Within r²SCAN+rVV10 with HSE06 band edges, a V_{Si} center in Ba2SiSe4 (P21/m) is found to have a unpaired electrons (charge +2) of 0.00, a unpaired electrons (charge +1) of 1, a unpaired electrons (charge 0) of 0.00, a unpaired electrons (charge -2) of 0.00, a unpaired electrons (charge -3) of 1 and a unpaired electrons (charge -4) of 0.00.
Interstitial Ga in InGa3O6 (Cm) was studied in hybrid DFT (HSE06) (remark: further charges may be stable; The perfect crystal gains by a distortion that a defect or a carrier set off in another calculation, so it is probably unstable at 0 K, and these numbers are for the undistorted form), where its transition level above valence band (+3/+2) equals 3.18 eV, its transition level below conduction band (+3/+2) equals 0.17 eV, its transition level above valence band (+2/+1) equals 3.27 eV, its transition level below conduction band (+2/+1) equals 0.08 eV, its transition level above valence band (+1/0) equals 3.33 eV and its transition level below conduction band (+1/0) equals 0.02 eV.
Sr_{Hf}–Ta_{Hf} in ordered Hf0.5Zr0.5O2 (Pc) (an ordered alloy) was studied in PBE0 (remark: Sr_Hf–Ta_Hf(-6) can rearrange into a lower defect; some electrons of Sr_Hf–Ta_Hf(-6) may be the host's own; Sr_Hf–Ta_Hf(-6) may not be converged; some electrons of Ta_Hf(-4) may be the host's own), where its binding energy (positive if they attract) (Sr_Hf(-2) + Ta_Hf(-4) → Sr_Hf–Ta_Hf(-6)) equals -0.72 eV.
Sn_{In}–V_{In} in CuAu-type In0.5Ga0.5As (an ordered alloy) was studied in DFT (r2SCAN) (remark: Sn_In–v_In can rearrange into a lower defect), where its lowest energy found relative to the nearest pair (charge -2, 5.87 Å apart) equals 0.21 eV and its lowest energy found relative to the nearest pair (charge -2, 5.92 Å apart) equals 0.20 eV.
Within r²SCAN+rVV10, Cu(IO3)2·2H2O (P21/c) is found to have a magnetic moment of 0.00 μB per atom.
Within DFT (r2SCAN), the (001) face of Ag6GeO4(SO4) (I41/amd) (half a layer of Ag termination above 2 O) is found to have a surface energy of 0.98 J/m².
the (301) Ta4Rh5 surface (I4/mmm) (Ta termination above Ta2Rh5) was studied in DFT (r2SCAN), where its outer atoms move out from slab middle (Ta) equals 0.08 Å.
A neutral La vacancy in La2ZnO4 (Pnma) (site 4c at 0.11 0.25 0.59, La-rich) was studied in DFT (r2SCAN), where its unrelaxed formation energy equals 15.42 eV and its change of net moment equals 1 μB.
Within r²SCAN+rVV10, the (001) C34H18O20Sr5 surface (P-1) (2 H termination above half a layer of H, 2 C and 2 C) is found to have an outer atoms move out from slab middle (H) of 0.01 Å.
the (10-10) CaZn2F6 surface (P-31m) (2 F termination above Zn) was studied in DFT (r2SCAN), where its surface energy equals 0.74 J/m².
Within DFT (r2SCAN), a neutral V_{Cr} center in A15 Cr3Si (Cr-rich) is found to have a unrelaxed formation energy of 2.10 eV and a change of net moment of 2 μB.
As measured, CaSnO3 (Pnma) has an ionisation energy of 8.305 eV (film, 12 nm, in situ UPS). Within DFT (r2SCAN), the (110) surface of CaSnO3 (Imma) (ending in half a plane of CaO over O, from the bulk band edges) is found to have an ionization energy of 6.73 eV.
the (010) Li2MgBr4 surface (Cmmm) (Br termination above 2 Li, from the bulk band edges) was studied in DFT (r2SCAN), where its electron affinity equals 1.85 eV.
Within r²SCAN with HSE06 band edges, Zn on Si's site in chalcopyrite ZnSiP2 (I-42d) is found to have a transition level above valence band (0/-1) of 0.20 eV, a transition level below conduction band (0/-1) of 1.79 eV, a transition level above valence band (-1/-2) of 0.62 eV and a transition level below conduction band (-1/-2) of 1.37 eV.
Within r²SCAN with HSE06 band edges, a N_{i} center in MgZrN2 (R-3m) (in the growth that favours it most) (remark: further charges may be stable) is found to have a formation energy with Fermi level in mid gap of 4.38 eV.
La on Cu's site in La3CuO2S3 (Pnma) (in the growth that favours it most) was studied in r²SCAN with HSE06 band edges (remark: further charges may be stable), where its formation energy with Fermi level in mid gap equals 3.73 eV.
Within r²SCAN with HSE06 band edges, a F_{O} center in LuBi3O6 (R-3) (site 18f at 0.02 0.17 0.87) is found to have an emission width at 300 K (hole capture at charge 0) of 0.69 eV.
A Cl_{O} center in Li5TaO5 (C2/m) (site 4i at 0.16 0 0.82) was studied in r²SCAN with HSE06 band edges (remark: further charges may be stable), where its unpaired electrons (charge +1) equals 0.00 and its unpaired electrons (charge 0) equals 1.
Within DFT (r2SCAN), the (100) SmCrS3 surface (Pnma) (S termination above Sm) (remark: 4f moments left out) is found to have a moment within spheres of topmost atoms (Cr) of 2.76 μB.
the (10-11) CdCl2-type NiI2 surface (I termination above Ni) was studied in r²SCAN+U+rVV10, where its calculated gap at face equals 1.29 eV.
Within DFT (r2SCAN), the (101) ordered TiCoIrGa0.5Al0.5 surface (P-4m2) (2 Co termination above GaAl and, on the other side, 2 Ti termination above 2 Ir) is found to have a mean surface energy of 2.43 J/m² and a mean tensile surface stress averaged over directions of 1.6 N/m.
Within DFT (r2SCAN), the (100) Zr2Au2In surface (P4/mbm) (half a layer of In termination above Au) is found to have a tensile surface stress averaged over directions of 3.1 N/m.
the (10-10) Rh5B4 surface (P63/mmc) (Rh (out of Rh3B4) termination above 2 B (out of Rh3B4), half a layer of Rh, Rh3B2 (out of Rh3B4), Rh2B4 (out of Rh3B4) and 4 Rh) was studied in DFT (r2SCAN), where its surface energy equals 2.66 J/m².
Within hybrid DFT (HSE06), Al_{Mg}–F_{O} in MgO is found to have a metastable transition level above valence band (+2/+1) of 6.03 eV, a metastable transition level below conduction band (+2/+1) of 0.52 eV, a metastable transition level above valence band (+1/0) of 5.80 eV and a metastable transition level below conduction band (+1/0) of 0.74 eV.